DFT results

Within rev-vdW-DF2, rhombohedral Fe2Pt3 in R-3m, #166 (spins alternating (11-20) planes) is found to have a volume per atom of 14.0 Å³/atom. Within MACE-MPA-0 (machine-learned potential), Al3InP4 in P-43m (P-43m order) is found to have a volume per atom of 22.1 Å³/atom. monoclinic ordered Ta0.25Nb0.75P in C2, #5 (+0.75% uniaxial strain along [100]) was studied in PET-OMAD-S (machine-learned potential), where its volume per atom equals 15.6 Å³/atom. B2 CuZn was studied in PW91, where its volume per atom equals 13.0 Å³/atom. Measurements on it find a volume of 12.77 Å³/atom (diffraction). Within DFT (PBEsol), tetragonal SrMgNb2O6 in P4/mmm, #123 is found to have a volume per atom of 12.9 Å³/atom. cubic ordered Sn0.5Si0.5O2 in F-43m, #216 was studied in revPBE, where its volume per atom equals 23.2 Å³/atom. orthorhombic ordered In0.5Ga0.5N in Pmn2_1, #31 (+2% biaxial strain in the (001) plane) was studied in DFT (PBE), where its volume per atom equals 14.2 Å³/atom. Within r2SCAN meta-GGA, tetragonal Zr2HfO6 in I4/mmm, #139 (at 1.5 GPa) is found to have a volume per atom of 10.8 Å³/atom. Within SevenNet-l3i5 (machine-learned potential), Ge3ZrO8 in Cmmm is found to have a volume per atom of 10.2 Å³/atom. AlB2-type WB2 was studied in r2SCAN meta-GGA, where its volume per atom equals 8.8 Å³/atom. Experimentally, it has a volume of 8.03 Å³/atom (diffraction). monoclinic SnCSi2O8 in C2, #5 was studied in CHGNet 0.3.0 (machine-learned potential), where its volume per atom equals 12.8 Å³/atom. L11 NiCu in R-3m, #166 (-1.6% uniaxial strain along [1-100]) was studied in DFT-LDA, where its volume per atom equals 10.3 Å³/atom.